Crystal; Space group; Case; Functional; Remark; Result; measured
orthorhombic Pb4SnSeTe4(100) surface; Imm2; t_film = 9.1 Å; revPBE; -; ionization potential 4.3 eV; -
C49 TiSi2; Cmcm; -; DFT-PBE; -; "lattice constant a 3.552 Å; lattice constant b 13.58 Å; lattice constant c 3.582 Å; density 4.001 g/cm³; mean distance to the nearest neighbour 2.507 Å; shortest distance between two atoms 2.406 Å"; "density = 3.9 g/cm³ (C49); TiSi2 (Cmcm): a = 3.55, b = 13.49, c = 3.55 Å (film, X-ray diffraction, on the paper's own axes)"
trigonal SnSi5C6; P3m1; P replacing C (PC) (site 6 of 6), 16.7% P-doped; DFT-PBE; -; "mean distance from the doped site to its 3 nearest neighbours 2.184 Å; change in volume per atom 21.61 %"; -
monoclinic Hf3Zr2TiN6; P2/m; -; PET-OMat-S (machine-learned potential); -; formation energy -1.8 eV/atom; -
orthorhombic ordered GaP0.5As0.5; Pmc21; -; PET-MAD-S 1.6+D3(BJ) (machine-learned potential); -; formation energy -0.5 eV/atom; -
Mg2LaTaO6; R-3; (11-20) surface, 11.1 Å film; RPBE; -; ionization potential 5.4 eV; -
monoclinic H2MnO2; C2/m; Ni replacing Mn (NiMn), site fraction 1/6; rev-vdW-DF2; -; "net spin moment of the cell 3.001 μB; largest spin moment on one atom 4.464 μB"; -
monoclinic Pt6NiPdSi8; Pm; -; DFT-r2SCAN; doubtful: it includes the strain energy of another functional's geometry; formation energy -0.6 eV/atom; -